Within PET-OMat-S (machine-learned potential), BGaInP3 (space group Imm2) is found to have an isotropic shear modulus μ (Hill approximation) of 49.13 GPa, a Young's modulus E in the Hill approximation of 124.2 GPa, an isotropic Poisson ratio (VRH) of 0.264, a HV (empirical estimate) of 7.419 GPa, a longitudinal sound velocity vl (polycrystalline) of 6.043 km s⁻¹ and a transverse acoustic velocity vT in polycrystalline form of 3.422 km s⁻¹.
Within PBEsol, zincblende AlP is found to have an isotropic shear modulus μ (Hill approximation) of 46.02 GPa, a Young's modulus E in the Hill approximation of 117.3 GPa, an elastic stiffness coefficient c11 of 127.9 GPa, an elastic stiffness coefficient c12 of 66.07 GPa and an elastic stiffness coefficient c44 of 60.06 GPa.
Within PBEsol+D3(BJ), O2PbSnSr6 (space group Fm-3m) is found to have an isotropic shear modulus μ (Hill approximation) of 44.96 GPa, a Young's modulus E in the Hill approximation of 106.1 GPa, a maximum zone-centre phonon frequency ω_max of the modelled cell of 357.9 cm^-1, an isotropic Poisson ratio (VRH) of 0.180, a longitudinal sound velocity vl (polycrystalline) of 4.485 km s⁻¹ and a transverse acoustic velocity vT in polycrystalline form of 2.802 km s⁻¹.
BGaP2 (space group P3m1) (-2% (0001) biaxial strain) was studied in PBEsol, where its isotropic shear modulus μ (Hill approximation) equals 80.51 GPa, its Young's modulus E in the Hill approximation equals 198.9 GPa, its elastic stiffness coefficient c11 equals 229.0 GPa, its elastic stiffness coefficient c12 equals 69.93 GPa, its elastic stiffness coefficient c13 equals 53.12 GPa and its elastic stiffness coefficient c33 equals 324.8 GPa.
HfN3SnTi (space group I4mm) was studied in PET-OMat-S (machine-learned potential), where its isotropic shear modulus μ (Hill approximation) equals 91.76 GPa, its Young's modulus E in the Hill approximation equals 228.5 GPa, its elastic stiffness coefficient c11 equals 376.4 GPa, its elastic stiffness coefficient c12 equals 124.7 GPa, its elastic stiffness coefficient c13 equals 83.43 GPa and its elastic stiffness coefficient c33 equals 154.6 GPa.
wolframite InO4Ta (space group P2/c) was studied in PET-OMAD-S (machine-learned potential), where its isotropic shear modulus μ (Hill approximation) equals 68.48 GPa, its Young's modulus E in the Hill approximation equals 181.8 GPa, its isotropic Poisson ratio (VRH) equals 0.327, its longitudinal sound velocity vl (polycrystalline) equals 5.690 km s⁻¹, its transverse acoustic velocity vT in polycrystalline form equals 2.883 km s⁻¹ and its θD^el equals 419.3 K.
TiHfCAs (space group P3m1) was studied in PET-MAD-S 1.6 (machine-learned potential), where its isotropic shear modulus μ (Hill approximation) equals 82.46 GPa, its Young's modulus E in the Hill approximation equals 208.4 GPa, its elastic stiffness coefficient c11 equals 245.0 GPa, its elastic stiffness coefficient c12 equals 62.68 GPa, its elastic stiffness coefficient c13 equals 105.9 GPa and its elastic stiffness coefficient c33 equals 304.3 GPa.
rutile-type H2Mg was studied in PBEsol, where its isotropic shear modulus μ (Hill approximation) equals 32.95 GPa, its Young's modulus E in the Hill approximation equals 81.66 GPa, its elastic stiffness coefficient c11 equals 69.34 GPa, its elastic stiffness coefficient c12 equals 41.43 GPa and its elastic stiffness coefficient c13 equals 31.60 GPa.
zincblende BeTe was studied in PET-OMAD-S (machine-learned potential), where its isotropic shear modulus μ (Hill approximation) equals 38.49 GPa, its Young's modulus E in the Hill approximation equals 94.63 GPa, its elastic stiffness coefficient c11 equals 94.38 GPa, its elastic stiffness coefficient c12 equals 40.22 GPa, its elastic stiffness coefficient c44 equals 48.72 GPa and its isotropic Poisson ratio (VRH) equals 0.229. Measurements on BeTe (F-43m) find a C11 of 89 GPa (film, Raman frequencies of folded acoustic phonons).
Within PBEsol, OSSn (space group P213) is found to have an isotropic shear modulus μ (Hill approximation) of 19.16 GPa, a Young's modulus E in the Hill approximation of 54.28 GPa, an elastic stiffness coefficient c11 of 134.3 GPa, an elastic stiffness coefficient c12 of 95.37 GPa and an elastic stiffness coefficient c44 of 18.97 GPa.
Within MACE-MPA-0 (machine-learned potential), IrNiRu2 (space group P3m1) is found to have an isotropic shear modulus μ (Hill approximation) of 148.0 GPa, a Young's modulus E in the Hill approximation of 379.2 GPa, an elastic stiffness coefficient c11 of 560.7 GPa, an elastic stiffness coefficient c12 of 208.9 GPa, an elastic stiffness coefficient c13 of 167.2 GPa and an elastic stiffness coefficient c33 of 425.6 GPa.
Within MACE-MPA-0 (machine-learned potential), RuSiW (space group F-43m) is found to have an isotropic shear modulus μ (Hill approximation) of 78.80 GPa, a Young's modulus E in the Hill approximation of 215.3 GPa, an elastic stiffness coefficient c11 of 353.8 GPa, an elastic stiffness coefficient c12 of 225.8 GPa, an elastic stiffness coefficient c44 of 90.57 GPa and an isotropic Poisson ratio (VRH) of 0.366.
NaCl-type BrLi (at 15 GPa) was studied in PBE, where its isotropic shear modulus μ (Hill approximation) equals 43.02 GPa, its Young's modulus E in the Hill approximation equals 109.9 GPa, its elastic stiffness coefficient c11 equals 161.0 GPa, its elastic stiffness coefficient c12 equals 43.10 GPa and its elastic stiffness coefficient c44 equals 34.76 GPa. As measured, BrLi (Fm-3m) at ambient pressure has a C12 of 18.7 GPa (295 K) and a C44 of 19.3 GPa. As measured, BrLi (NaCl structure, Fm-3m) at ambient pressure has a Young's modulus of 37.67 GPa (polycrystal, 298 K, Voigt-Reuss-Hill average of single-crystal constants, from single-crystal elastic constants) and a C11 of 39.37 GPa (single crystal, 298 K, adiabatic, ultrasonic). As measured, BrLi (rock salt, Fm-3m) at ambient pressure has a shear modulus of 15.06 GPa (295 K, Hill average of single-crystal elastic constants, ultrasonic pulse).
Within PBEsol, α-ClCs (space group Pm-3m) is found to have an isotropic shear modulus μ (Hill approximation) of 10.94 GPa, a Young's modulus E in the Hill approximation of 27.45 GPa, an elastic stiffness coefficient c11 of 37.66 GPa, an elastic stiffness coefficient c12 of 9.15 GPa and an elastic stiffness coefficient c44 of 9.15 GPa. In experiments on it, the shear modulus is 9.91 GPa (ClCs type, 293 K, Hill average from single-crystal constants, ultrasonic pulse), the Young's modulus is 25 GPa (cubic, 293 K, polycrystal average from single-crystal data), the C11 is 36.44 GPa (single crystal, 298 K), the C12 is 8.82 GPa (ClCs type, single crystal, 298 K) and the C44 is 8.04 GPa (ClCs type, single crystal, 298 K, adiabatic).
Within PET-OMAD-S (machine-learned potential), B1 CNb (at 2.5 GPa) is found to have an isotropic shear modulus μ (Hill approximation) of 138.1 GPa, a Young's modulus E in the Hill approximation of 355.0 GPa, an elastic stiffness coefficient c11 of 560.5 GPa, an elastic stiffness coefficient c12 of 133.6 GPa, an elastic stiffness coefficient c44 of 102.4 GPa and an isotropic Poisson ratio (VRH) of 0.285. As measured, CNb (Fm-3m) at ambient pressure has a Young's modulus of 580 GPa. As measured, CNb (cubic, Fm-3m) at ambient pressure has a shear modulus of 200 GPa (293 K). As measured, CNb (fcc, Fm-3m) at ambient pressure has a Poisson's ratio of 0.21. As measured, CNb (rock salt, Fm-3m) at ambient pressure has a C11 of 620 GPa (single crystal), a C12 of 200 GPa (single crystal) and a C44 of 150 GPa (single crystal).
Be3Se4Zn (space group P-43m) was studied in LDA, where its isotropic shear modulus μ (Hill approximation) equals 47.20 GPa, its Young's modulus E in the Hill approximation equals 118.5 GPa, its maximum zone-centre phonon frequency ω_max of the modelled cell equals 565.3 cm^-1, its mixing energy relative to ZnSe and BeSe in the F-43m structure equals 22.23 meV atom⁻¹, its isotropic Poisson ratio (VRH) equals 0.255 and its longitudinal sound velocity vl (polycrystalline) equals 5.487 km s⁻¹.
BaCuSF (space group P4/nmm) was studied in PET-OMAD-S (machine-learned potential), where its isotropic shear modulus μ (Hill approximation) equals 30.93 GPa, its Young's modulus E in the Hill approximation equals 79.91 GPa, its elastic stiffness coefficient c11 equals 112.3 GPa, its elastic stiffness coefficient c12 equals 31.36 GPa, its elastic stiffness coefficient c13 equals 47.52 GPa and its elastic stiffness coefficient c33 equals 98.19 GPa.
Within PBEsol, delafossite CuInO2 (space group R-3m) is found to have an isotropic shear modulus μ (Hill approximation) of 36.67 GPa, a Young's modulus E in the Hill approximation of 100.8 GPa, an elastic stiffness coefficient c11 of 177.7 GPa, an elastic stiffness coefficient c12 of 77.67 GPa, an elastic stiffness coefficient c13 of 109.0 GPa and an elastic stiffness coefficient c33 of 337.1 GPa.
Within PET-OMAD-S (machine-learned potential), CdS2Zn (space group P3m1) is found to have an isotropic shear modulus μ (Hill approximation) of 23.24 GPa, a Young's modulus E in the Hill approximation of 62.39 GPa, an elastic stiffness coefficient c11 of 94.45 GPa, an elastic stiffness coefficient c12 of 50.75 GPa, an elastic stiffness coefficient c13 of 45.68 GPa and an elastic stiffness coefficient c33 of 122.7 GPa.
Within PET-MAD-S 1.6+D3(BJ) (machine-learned potential), AsLi2PZn2 (space group P-4m2) (1/1 SL) is found to have an isotropic shear modulus μ (Hill approximation) of 53.34 GPa, a Young's modulus E in the Hill approximation of 125.6 GPa, an isotropic Poisson ratio (VRH) of 0.177, a longitudinal sound velocity vl (polycrystalline) of 5.581 km s⁻¹, a transverse acoustic velocity vT in polycrystalline form of 3.496 km s⁻¹ and a θD^el of 456.0 K.
Within PBEsol, Rb4Br3F (space group Pm-3m) is found to have an isotropic shear modulus μ (Hill approximation) of 7.73 GPa, a Young's modulus E in the Hill approximation of 19.80 GPa, a maximum zone-centre phonon frequency ω_max of the modelled cell of 111.5 cm^-1, an isotropic Poisson ratio (VRH) of 0.281, a longitudinal sound velocity vl (polycrystalline) of 2.744 km s⁻¹ and a transverse acoustic velocity vT in polycrystalline form of 1.514 km s⁻¹.
Within PBEsol, Pb4S3Te (space group Pm-3m) is found to have an isotropic shear modulus μ (Hill approximation) of 30.09 GPa, a Young's modulus E in the Hill approximation of 76.58 GPa, a maximum zone-centre phonon frequency ω_max of the modelled cell of 125.5 cm^-1, an isotropic Poisson ratio (VRH) of 0.272, a longitudinal sound velocity vl (polycrystalline) of 3.493 km s⁻¹ and a transverse acoustic velocity vT in polycrystalline form of 1.953 km s⁻¹.
AlCRuW (space group P-6m2) was studied in PET-MAD-S 1.6 (machine-learned potential), where its isotropic shear modulus μ (Hill approximation) equals 104.0 GPa, its Young's modulus E in the Hill approximation equals 273.1 GPa, its elastic stiffness coefficient c11 equals 394.5 GPa, its elastic stiffness coefficient c12 equals 108.1 GPa, its elastic stiffness coefficient c13 equals 183.3 GPa and its elastic stiffness coefficient c33 equals 487.3 GPa.
Within PBEsol, ZnCdSe2 (space group Cm) is found to have an isotropic shear modulus μ (Hill approximation) of 19.91 GPa, a Young's modulus E in the Hill approximation of 53.54 GPa, a maximum zone-centre phonon frequency ω_max of the modelled cell of 210.7 cm^-1, a mixing energy relative to CdSe and ZnSe in the P63mc structure of 16.16 meV atom⁻¹, an isotropic Poisson ratio (VRH) of 0.345 and a longitudinal sound velocity vl (polycrystalline) of 3.897 km s⁻¹.